Calculations on the Nb-Ru-Al compound NbRu$_{3}$Al$_{2}$ in Cmmm, no. 65 with r2SCAN+SOC yield a mean atomic volume of 14.1 Å³ per atom.
Calculations on the Co-Pd-Al compound Co$_{2}$PdAl$_{3}$ in P$\bar{3}$m1, no. 164 with EAM (force field) yield a mean atomic volume of 14.0 Å³ per atom.
With hybrid DFT (HSE06), we obtain for the Dy-Cu-Au compound Dy$_{2}$CuAu in Fm$\bar{3}$m, no. 225 a mean atomic volume of 22.4 Å³ per atom.
With r2SCAN+D3(BJ), we obtain for ZrSnSe$_{4}$ (zirconium tin selenide) in P$\bar{1}$, no. 2 a mean atomic volume of 26.1 Å³ per atom.
With DFT (r2SCAN), we obtain for orthorhombic ZnGeN2 in Pna21 (+2% uniaxial strain along [100]) a mean atomic volume of 11.5 Å³ per atom. In the lab, unstrained ZnGeN2 (Pna21) shows a volume of 11.40 Å³/atom (diffraction).
Calculations on Sn$_{3}$Mg$_{3}$S$_{5}$Te in P3m1, no. 156 with DFT (r2SCAN) yield a mean atomic volume of 28.8 Å³ per atom.
With MACE-MPA-0 (machine-learned potential), we obtain for CaCuPN in P4/nmm, no. 129 a mean atomic volume of 14.5 Å³ per atom.
With DFT-PBEsol, we obtain for Mo$_{2}$O$_{3}$ (molybdenum oxide) in R$\bar{3}$c, no. 167 a mean atomic volume of 10.3 Å³ per atom.
Calculations on SrO3 in Aea2 (at 5 GPa) with optPBE-vdW yield a mean atomic volume of 13.7 Å³ per atom.
Calculations on wurtzite BeO in P6$_{3}$mc, no. 186 with DFT (r2SCAN) yield a mean atomic volume of 6.8 Å³ per atom. Experiment gives it a volume of 6.90 Å³/atom (diffraction).
With DFT-PBEsol, we obtain for K3Sc3Se2STe3 in Cm a mean atomic volume of 27.6 Å³ per atom.
Calculations on the Au-Cu compound AuCu$_{4}$ in I4/mmm, no. 139 with MS-B86bl yield a mean atomic volume of 12.6 Å³ per atom.
Calculations on InGa$_{2}$PAs$_{2}$ in I$\bar{4}$m2, no. 119 with PBEsol+D3 yield a mean atomic volume of 23.5 Å³ per atom.
Calculations on Cu2GaZn3 in P-4m2 with DFT (r2SCAN) yield a mean atomic volume of 15.4 Å³ per atom.
Calculations on LiTi$_{2}$C (lithium titanium carbide) in Cm, no. 8 with GAM yield a mean atomic volume of 14.8 Å³ per atom.
Calculations on the Pd-Au-Ag-In compound PdAuAgIn in I$\bar{4}$m2, no. 119 (-1.2% biaxial strain in the (100) plane) with HISS yield a mean atomic volume of 17.3 Å³ per atom.
With DFT (r2SCAN), we obtain for GdVO$_{4}$ (gadolinium vanadium oxide) in P4/nbm, no. 125 (-3% uniaxial strain along [110]) a mean atomic volume of 11.9 Å³ per atom. Experiment gives unstrained GdVO4 (I41/amd) a volume of 13.86 Å³/atom (293 K, diffraction).
Calculations on Fr$_{2}$AgAu$_{5}$S$_{4}$ (francium silver gold sulfide) in P$\bar{1}$, no. 2 with DFT-PBEsol yield a mean atomic volume of 29.6 Å³ per atom.
With DFT-PBEsol, we obtain for ordered Ba$_{0.5}$Sr$_{0.5}$ZrO$_{3}$ in Imm2, no. 44 a mean atomic volume of 14.1 Å³ per atom.
With DFT (r2SCAN), we obtain for SrMoF$_{6}$ (strontium molybdenum fluoride) in I4/m, no. 87 (+2% uniaxial strain along [110]) a mean atomic volume of 21.2 Å³ per atom.
Calculations on MgZn$_{2}$O$_{3}$ (magnesium zinc oxide) in P3m1, no. 156 (at 10 GPa) with SCAN+rVV10 yield a mean atomic volume of 11.0 Å³ per atom.
Calculations on orthorhombic CsPbBr$_{3}$ with DFT-PBEsol yield a mean atomic volume of 36.7 Å³ per atom. In experiments on CsPbBr3 (Pnma), the volume is 39.83 Å³/atom (diffraction).
Calculations on Ta$_{2}$Nb$_{3}$VC$_{6}$ (tantalum niobium vanadium carbide) in P3m1, no. 156 with DFT (LDA) yield a mean atomic volume of 10.6 Å³ per atom.
With r2SCAN+rVV10, we obtain for ordered AgAl$_{0.5}$Ga$_{0.5}$S$_{2}$ in I$\bar{4}$, no. 82 a mean atomic volume of 21.1 Å³ per atom.
Calculations on ordered Sn$_{0.1}$Ge$_{0.3}$Si$_{0.6}$ in I$\bar{4}$m2, no. 119 (-2% uniaxial strain along [110]) with PBE0 yield a mean atomic volume of 21.9 Å³ per atom.
With HISS, we obtain for the Al-Ni-Cu compound AlNiCu in P4mm, no. 99 a mean atomic volume of 12.0 Å³ per atom.
Calculations on Y$_{2}$OSeF$_{2}$ in R$\bar{3}$m, no. 166 with PET-OMat-S (machine-learned potential) yield a mean atomic volume of 15.9 Å³ per atom.
Calculations on ordered Ga$_{0.8}$Al$_{0.2}$P$_{0.8}$As$_{0.2}$ in Imm2, no. 44 (-1.6% biaxial strain in the (010) plane) with GFN1-xTB (tight binding) yield a mean atomic volume of 22.0 Å³ per atom.
Calculations on ordered Ga$_{0.75}$Al$_{0.25}$N in Pm, no. 6 with hybrid DFT (HSE06) yield a mean atomic volume of 11.1 Å³ per atom.
With DFT-PBEsol, we obtain for ordered CdGeP$_{1.5}$Sb$_{0.5}$ in C2, no. 5 a mean atomic volume of 24.1 Å³ per atom.
With DFT-PBEsol, we obtain for the Au-Zn compound Au$_{2}$Zn in I4/mmm, no. 139 a mean atomic volume of 15.9 Å³ per atom.
Calculations on the Pd-Au-Sn compound PdAuSn$_{2}$ in P$\bar{3}$m1, no. 164 with DFT-PBEsol yield a mean atomic volume of 20.9 Å³ per atom.